Calculated properties

1. Pd3P2S8 in P-3m1, +1.5% uniaxial strain along [1-100]: rev-vdW-DF2 volume per atom 22.9 A^3/atom [expt.: unstrained Pd3P2S8 (P-3m1): volume 22.54 Å³/atom (diffraction)]
2. In4Ga3P6As in R3m: GFN1-xTB (tight binding) volume per atom 24.5 A^3/atom
3. NiCo2Ru in P-6m2, #187: PBEsol intraband plasma energy for polarisation parallel to the c axis 5.111 eV, ρ_0λ averaged over transport directions 5.996 10⁻¹⁶ Ω m², basal-plane ρλ 5.677 10⁻¹⁶ Ω m², ρ_0 × λ (∥ c) 6.756 10⁻¹⁶ Ω m²
4. AlBaBO3F2 in P-62c, #190, -1.5% (0001) biaxial strain: PBEsol elastic strain energy 3.612 meV per atom, mean in-plane stress σ_∥ (positive = tensile) -3.156 GPa
5. B4N2AsP in P1, #1, uniaxial [001] strain of +1%: PBEsol volume per atom 10.1 A^3/atom
6. Ge2Sb2Te5 in P1, P1 order with 44% unlike pairs: PBE volume per atom 32.0 A^3/atom
7. RbLuAsI in R3m, at 2 GPa: PBEsol volume strain ε_V -5.850 %
8. V2CuO6 in P-1, #2, +1.5% (010) biaxial strain, out-of-plane dimension fixed: PBE maximum spin magnetic moment on a single atom 0.678 μB [expt.: unstrained V2CuO6 (triclinic, P-1): ordered moment 0.7 μB (for Cu, 0 K, powder neutron diffraction with NMR extrapolation)]
9. Sn2Au in I4/mmm, #139, -2.4% (001) biaxial strain: PBEsol calculated energy gap 0.00 eV [expt.: unstrained Sn2Au (Pbca): band gap 0 eV (a metal, no gap)]
10. ordered Cu2Sn0.5Si0.5O4 in P2/m, #10: PBE calculated density 5.869 g/cm3, mean distance to the closest neighbouring atom 1.918 Å, lattice parameter a 5.185 Å, b-axis lattice constant 2.935 Å, lattice constant c 9.883 Å, conventional-cell β 95.67 deg
11. Hf2ZrTiN4 in P2/m, +2% biaxial strain in the (001) plane: PBE DOS within ~0.2 eV of E_F 0.393 states/eV per atom, elastic strain energy 12.74 meV per atom, mean in-plane stress σ_∥ (positive = tensile) 9.017 GPa
12. TaO2 in I4_1/amd, #141, under 6 GPa pressure: PBEsol volume per atom 11.3 A^3/atom [expt.: TaO2 (I41/a) at ambient pressure: volume 11.31 Å³/atom (diffraction)]
13. Al2FeCa2O6 in P1, #1: r2SCAN maximum spin magnetic moment on a single atom 3.430 μB
14. Ta3N5 in Imm2, #44, +3% (001) biaxial strain: PBEsol calculated energy gap 1.10 eV
15. SnAl in P-6m2, #187, uniaxial [0001] strain of -3%: PBE lattice parameter a 4.306 Å, lattice constant c 3.122 Å, calculated density 4.825 g/cm3, mean distance to the closest neighbouring atom 2.936 Å, smallest first-neighbour distance of aluminum 2.936 Å, longest Al–neighbour distance in the first coordination sphere 3.122 Å
16. ordered Si0.5Ge0.5 in R-3m, #166: PBEsol lattice parameter a 3.921 Å, lattice constant c 19.21 Å, calculated density 3.922 g/cm3, mean distance to the closest neighbouring atom 2.392 Å
17. MgZnSiSe4 in C2/m: PBE (remark: doubtful: the gap is so narrow that the bands may be inverted) electron band mass 0.68 mₑ
18. Hf2CSi in Pmmn: PBE volume per atom 15.8 A^3/atom
19. ordered InAs0.75Sb0.25 in Amm2, #38, -3% (001) biaxial strain: HSE06 (remark: doubtful: the step to a band edge, which was taken from another method's bands, may not hold here) calculated energy gap 0.00 eV
20. AlYO3 in R-3, #148: SevenNet-0 (machine-learned potential) formation enthalpy -3.20 eV per atom [expt.: AlYO3 (perovskite, Pnma): formation enthalpy -1813.4 kJ/mol (298 K)]
21. ordered Mg1.5Zn0.5SiO4 in R-3m, #166, +1.6% (0001) biaxial strain: HSE06@PBE calculated E_g (direct) 5.114 eV
22. CuAu-ordered InGaSb2 in P-4m2: MACE-MPA-0 (machine-learned potential) polycrystalline shear modulus in the Voigt-Reuss-Hill approximation 21.03 GPa, Young's modulus (Voigt–Reuss–Hill average) 54.60 GPa, C11 78.93 GPa, C12 18.05 GPa, C13 37.15 GPa, C33 63.53 GPa
23. defect chalcopyrite HgGa2S4 in I-4, +1% uniaxial strain along [001]: CHGNet 0.3.0 (machine-learned potential) elastic strain energy 0.090 meV per atom, σ (uniaxial, tension positive) 0.143 GPa
24. IF3 in Cmc2_1, #36, +1.5% [001]/[010] shear strain: HSE06@PBE calculated E_g (direct) 3.303 eV